Computed values

At the PBE level, a 2D form of molybdenum disulfide (MoS2) (in-plane uniaxial ε = -1.6%, ⊥ shortest lattice translation) shows a lowest optical phonon frequency at Γ (imaginary shown as negative) of 276.4 1/cm.
According to LDA, ordered MgS0.25Se0.25Te0.5 (Pm) (pressurized to 1.5 GPa) has an orientationally averaged effective hole mass (harmonic average) of 0.605 m0.
According to PBE, K4SbVO6 (P3) has an effective mass of electrons of 1.57 m0.
At the PBE+D3(BJ) level, β-gallium oxide (ε_biax = +3% in the (100) plane) shows a calculated band-gap energy of 2.01 eV. Experimentally, unstrained Ga2O3 (C2/m) has a band gap of 4.7 eV (approximate value).
At the r2SCAN level, a 2D form of indium monoselenide (InSe) shows a calculated band-gap energy of 1.95 eV.
At the PBEsol level, ordered In0.5Ga0.5N (P3m1) (ε_[0001] = +1%, uniaxial) shows a unit-cell edge length a of 3.343 Å, a lattice constant c of 11.10 Å, a volumetric mass density of 6.573 g/cc, an average nearest-neighbor distance ⟨dNN⟩ of 2.014 Å, a minimum first-shell coordination distance d_min of N of 1.934 Å and a distance from nitrogen to the furthest atom in its first coordination sphere of 2.178 Å.
According to PBEsol, Ti5C2N3 (I4/mmm) (+1% biaxial strain in the (110) plane) has a unit-cell edge length a of 3.005 Å, a lattice constant c of 21.41 Å, a volumetric mass density of 5.245 g/cc, an average nearest-neighbor distance ⟨dNN⟩ of 2.110 Å, a minimum first-shell coordination distance d_min of C of 2.110 Å and a distance from carbon to the furthest atom in its first coordination sphere of 2.148 Å.
At the rigid-ion Morse (force field) level, ordered Sn0.5Si0.5O2 (F-43m) shows a polycrystalline shear modulus in the Voigt-Reuss-Hill approximation of 23.36 GPa, an aggregate Young's modulus Y (VRH) of 64.89 GPa, an elastic constant C11 of 113.3 GPa, an elastic constant C12 of 89.58 GPa and an elastic constant C44 of 36.68 GPa.
According to BKS (force field), silica (SiO2) (Pna2_1) (remark: doubtful) has an average volume per atom of 14.9 Å³/atom. Experiment gives SiO2 (P3121) a volume of 12.62 Å³/atom (diffraction).
According to PBE, a sheet of TaSe2 has a near-Fermi-level density of states (DOS, window half-width ≈ 0.2 eV) of 0.811 states/eV per atom.
At the r2SCAN level, MnFeCo2 (P2/m) shows a near-Fermi-level density of states (DOS, window half-width ≈ 0.2 eV) of 0.475 states/eV per atom, an average Fermi velocity of 4.499 10⁵ m/s, a spin polarization near the Fermi level of -40.07 % and a largest local spin magnetic moment μ_spin of 3.349 μ_B.
According to PBE, iron chromite (FeCr2O4) (Fd-3m) (remark: doubtful) has a near-Fermi-level density of states (DOS, window half-width ≈ 0.4 eV) of 0.423 states/eV per atom and a spin polarization near the Fermi level of 88.98 %.
At the GW (G₀W₀@PBEsol) level, Mg3ZnO4 (Pm-3m) shows a calculated band-gap energy of 4.49 eV.
According to CHGNet 0.3.0 (machine-learned potential), cubic Laves phase YCo2 (Fd-3m) has an average volume per atom of 15.3 Å³/atom. Experimentally, it has a volume of 15.65 Å³/atom (diffraction).
At the LDA level, ordered Ga0.5In0.5Sb (P3m1) (ε_biax = +2% in the (0001) plane) shows an average volume per atom of 31.6 Å³/atom.
According to LDA, BaNbS3 (P6_3/mmc) has a near-Fermi-level density of states (DOS, window half-width ≈ 0.2 eV) of 0.322 states/eV per atom.
According to PET-OMAD-S (machine-learned potential), MoW2S9 (Cmmm) (remark: without LO-TO splitting) has a highest Γ-point phonon frequency of 455 1/cm.
At the rigid-ion Morse (force field) level, strontium titanate (SrTiO3) (R3m) (ε_biax = +1.5% in the (11-20) plane) (remark: doubtful) shows a strain-induced change in total energy of 5.797 meV/atom and a mean in-plane stress σ∥ (positive = tensile) of 5.010 GPa.
At the PBE level, FeCo2Ni (P4/mmm) (-0.5% biaxial strain in the (100) plane) shows a magnetic moment of 1.59 μB per atom.
According to PBEsol, ordered Ba0.5Ca0.5ZrO3 (P4/mmm) has a lowest optical phonon frequency at Γ (imaginary shown as negative) of -147.1 1/cm.
At the MACE-MPA-0 (machine-learned potential) level, BaAl2TiO6 (P2_1/m) (remark: without LO-TO splitting) shows a highest Γ-point phonon frequency of 824 1/cm.
At the PBEsol level, FeCd13 (C2/m) (ε_[010] = +3%, uniaxial) shows a near-Fermi-level density of states (DOS, window half-width ≈ 0.4 eV) of 0.397 states/eV per atom, a spin polarization near the Fermi level of -21.20 %, a largest local spin magnetic moment μ_spin of 2.208 μ_B and a stress along the uniaxial loading direction (positive for tension) of 0.620 GPa.
At the GFN1-xTB (tight binding) level, PbSi3C2Ge2 (Cmm2) shows an average volume per atom of 17.3 Å³/atom.
At the r2SCAN level, RuRhNi (P3m1) (on the lattice of RuCoNi) shows a near-Fermi-level density of states (DOS, window half-width ≈ 0.2 eV) of 1.290 states/eV per atom and an average Fermi velocity of 3.817 10⁵ m/s.
According to PBE, PdAg7 (Pmm2) has a heat of formation of -0.02 eV per atom.
At the HSE06 level, ordered Ga0.25In0.75N (P-43m) shows a calculated smallest direct gap of 0.805 eV.
According to optB88-vdW, Ti6AlSiC4 (P-6m2) has a near-Fermi-level density of states (DOS, window half-width ≈ 0.4 eV) of 0.320 states/eV per atom.
According to PBEsol, ordered Hf0.5Zr0.5Ge0.5Sn0.5O4 (I-4) has an average volume per atom of 10.9 Å³/atom.
At the PBE+D3(BJ) level, HgGeO3 (R32) (remark: doubtful) shows a near-Fermi-level density of states (DOS, window half-width ≈ 0.2 eV) of 0.035 states/eV per atom.
At the PBE+U level, NaCrF4 (P2_1/c) shows a largest local spin magnetic moment μ_spin of 2.900 μ_B.
According to PBE, ordered PdNiSi0.5Ge1.5 (Pm) (ε_biax = -1% in the (001) plane) has an average volume per atom of 14.7 Å³/atom.
At the SevenNet-l3i5 (machine-learned potential) level, CdCr2Te4 (Fd-3m) shows a polycrystalline shear modulus in the Voigt-Reuss-Hill approximation of 13.32 GPa, an aggregate Young's modulus Y (VRH) of 36.84 GPa, an elastic constant C11 of 65.08 GPa, an elastic constant C12 of 46.05 GPa and an elastic constant C44 of 16.69 GPa.